| Formula | Space group | Case | measured | Functional | Remark | Result |
|---|---|---|---|---|---|---|
| orthorhombic Cu2Fe3Ir3 | Cmmm | - | - | PET-OMat-S (machine-learned potential) | - | minimum optical phonon frequency ω_min at the Γ point (imaginary modes negative) 91.56 cm-1 |
| tetragonal Fe2Au2Sr3O5Se2 | I4/mmm | - | - | TASK | - | magnetization M 0.70 μB/atom |
| Nb4GaC3 | P63/mmc | - | - | r2SCAN | - | atomic volume 12.9 A^3/atom |
| cubic TaSTe | F-43m | - | - | HSE06 | doubtful: the cell is unstable against strain in DFT | single-crystal elastic constant C11 -35.64 GPa; single-crystal elastic constant C12 92.90 GPa; single-crystal elastic constant C44 -43.52 GPa |
| trigonal CoMoW | P3m1 | - | - | LDA | - | mean density of states in a window of roughly ±0.2 eV centred on EF 1.077 states/eV per atom; Fermi velocity averaged over the Fermi surface 3.607 10⁵ m/s; spin polarization near the Fermi level 6.84 %; largest atomic spin magnetic moment 0.845 Bohr magnetons |
| orthorhombic CrSCl | Pmmn | -0.5% biaxial strain in the (001) plane | - | rev-vdW-DF2 | - | hole eff. mass (directional harmonic avg.) 0.392 m_e; largest atomic spin magnetic moment 2.878 Bohr magnetons; magnetocrystalline anisotropy energy (positive for an easy axis) -0.011 meV per atom; MAE density (easy axis if positive) -0.087 MJ/m³; orbital magnetic moment of the most magnetic element -0.021 Bohr magnetons; energy difference ΔE with respect to the unstrained lattice 0.533 meV per atom |
| rhombohedral AlNiSc2O6 | R3 | - | - | SevenNet-l3i5 (machine-learned potential) | - | minimum optical phonon frequency ω_min at the Γ point (imaginary modes negative) 189.4 cm-1 |
| Y2HfTaZn12 | P-6m2 | - | - | r2SCAN | - | formation enthalpy -0.20 eV atom⁻¹ |
| orthorhombic MoSrO3 | - | +1.6% biaxial strain in the (001) plane | - | EV93 | - | mean density of states in a window of roughly ±0.4 eV centred on EF 0.403 states/eV per atom |
| orthorhombic NbTaO5 | Pmc21 | - | - | r2SCAN | - | formation enthalpy -2.93 eV atom⁻¹ |
| tetragonal Pb2HgMgP4 | I-4 | - | - | PBEsol | - | incompressibility 56 GPa |
| tetragonal AlRh2Nb2Sb | I-42d | - | - | r2SCAN | - | calculated energy gap 0.39 eV |
| tetragonal Al5Co2Ta | I4/mmm | at 6 GPa | - | WC | - | mean density of states in a window of roughly ±0.2 eV centred on EF 0.188 states/eV per atom |
| Ag8Cd | I4/mmm | - | - | PBEsol | - | formation enthalpy -0.03 eV atom⁻¹ |
| triclinic Nb12Li7O24 | P-1 | - | - | LDA | - | calculated energy gap 0.00 eV |
| cubic NbTaCaBaO6 | F-43m | +2% uniaxial strain along [001] | - | r²SCAN+SOC | - | calculated energy gap 0.00 eV |
| Fe4Co4SiGe3 | Pm | - | - | HSE06 | - | calculated energy gap 0.00 eV |
| 15R-ZnS | - | - | ZnS (hexagonal (C6v)): electron mass 0.28 m_e (single crystal) | HSE06 | - | me* 0.20 m_e |
| C2H5N11O2 | P-1 | at 4.5 GPa | C2H5N11O2 (P-1) at ambient pressure: volume 10.44 Å³/atom (153 K, diffraction) | rVV10 | - | atomic volume 8.8 A^3/atom |
| NiZn2O4 | Imma | -2.25% biaxial strain in the (010) plane | - | PBEsol | - | atomic volume 9.8 A^3/atom |
| triclinic C12H8Br2CuN4 | P-1 | - | - | HSE06+D3(BJ) | - | magnetization M 0.04 μB/atom |
| monoclinic Cd7MgO8 | Cm | - | - | r2SCAN | - | average distance from the Cd site to its 4 nearest neighbors 2.205 Å |
| rhombohedral AlScN2 | R-3m | - | - | PET-MAD-S 1.6 (machine-learned potential) | - | atomic volume 9.7 A^3/atom |
| triclinic Sr2Te3 | P-1 | on the lattice of Sr2Se3 | - | HISS | - | calculated energy gap 1.01 eV |
| monoclinic Sn2Cu4SeSTe4 | Cm | on the lattice of Cu4Ge2SeSTe4 | - | r2SCAN | - | mean density of states in a window of roughly ±0.4 eV centred on EF 0.188 states/eV per atom |
| GdScGa | I4/mmm | - | - | PET-OMat-S (machine-learned potential) | - | single-crystal elastic constant C44 26.51 GPa; Poisson's ratio (Voigt–Reuss–Hill average) 0.274; longitudinal sound speed in the polycrystalline material 3.860 km s⁻¹; S-wave velocity of the polycrystalline material 2.155 km s⁻¹; θD^el 245.5 K |
| cubic Bi4Cu3Mg3 | P-43m | - | - | PET-OMat-S (machine-learned potential) | - | atomic volume 27.6 A^3/atom |
| orthorhombic SnSi5C2 | Pmm2 | +3.6% shear strain between [010] and [100] | - | PBEsol | - | mean density of states in a window of roughly ±0.2 eV centred on EF 0.282 states/eV per atom; energy difference ΔE with respect to the unstrained lattice 3.475 meV per atom; shear stress 2.181 GPa |
| hexagonal Ni3V4 | P6/mmm | - | - | MACE-MPA-0 (machine-learned potential) | - | atomic volume 12.2 A^3/atom |
| Au5Al2 | I4/mmm | at 2.5 GPa | - | MN12-L | - | reflectance (589 nm) 63.82 %; index of refraction at 589 nm 1.997; extinction coefficient κ (λ = 589 nm) 3.619; index of refraction at 193 nm 1.519; extinction coefficient κ (λ = 193 nm) 1.462 |
| tetragonal ZrMgF6 | P4/mmm | - | - | OFR2 | - | formation enthalpy -3.37 eV atom⁻¹ |
| monoclinic ZnMgPb2Te4 | Pm | - | - | MS2 | - | me* 0.50 m_e |